DFT results

Formula & Symmetry & System & Functional & Remark & E$_{vac}$ − E$_{F}$ [eV] & expt. \\
\hline
Sb$_{2}$Te$_{3}$ & - & P-for-Te substitution (3-fold site) in a sheet, 8.33% P doping & AM05 & doubtful & 4.96 & - \\
WCr$_{2}$P$_{3}$(11$\bar{2}$0) surface & No. 187 & slab thickness = 6.2 Å & DFT (PBEsol) & doubtful & 4.70 & - \\
Pd$_{2}$Au$_{3}$ & - & (100)-oriented film, roughly 8 Å in thickness, a {211} face of the cubic parent, outermost palladium substituted with platinum & DFT (PBEsol) & - & 5.60 & - \\
LiCoAs & P4/nmm & (001) surface, 12.3 Å film & WC & - & 2.91 & - \\
ThRhGa(10$\bar{1}$0) surface & No. 189 & slab thickness = 18.4 Å & r2SCAN meta-GGA & - & 2.85 & - \\
TiSnO$_{4}$ & - & (010)-oriented film, ~10 Å slab cut parallel to {110} of the tetragonal parent structure, with Se occupying the outermost O sites & DFT (PBE) & - & 5.51 & - \\
GaAlNP(11$\bar{2}$0) surface & No. 160 & slab thickness = 5.2 Å & DFT (PBE) & - & 4.51 & - \\
Au2Ag & Immm & (010) surface, 6.1 Å film & DFT (PBEsol) & - & 4.98 & - \\
NiAs-type BiNi(10$\bar{1}$0) surface & No. 194 & slab thickness = 10.7 Å & DFT (PBE) & - & 4.13 & - \\
HfPtSi(0 0 1) surface & No. 62 & slab thickness = 11.2 Å & DFT (PBEsol) & - & 4.17 & - \\
rhombohedral graphite (C) & - & 2D sheet, 1L & DFT-LDA & doubtful & 4.49 & C (graphene monolayer, P63/mmc): work function = 4.65 eV (monolayer, ultraviolet photoemission spectroscopy) \\
InLiO(1 1 0) surface & No. 123 & slab thickness = 6.4 Å & PW91 & - & 3.85 & - \\
TaC & - & (11$\bar{2}$0)-oriented film, thickness ≈ 8 Å, Nb substituted for the outermost Ta & DFT (PBEsol) & - & 3.78 & - \\
Ta$_{2}$NbGe$_{6}$(0 0 1) surface & No. 21 & slab thickness = 6.8 Å & DFT (PBEsol) & - & 4.45 & - \\
AuAlTe$_{2}$(11$\bar{2}$0) surface & No. 160 & slab thickness = 6.7 Å & revPBE+D3(BJ) & - & 4.66 & - \\
WMo2ReS8 & Pm & sheet, 2 layers & DFT-LDA & - & 4.37 & - \\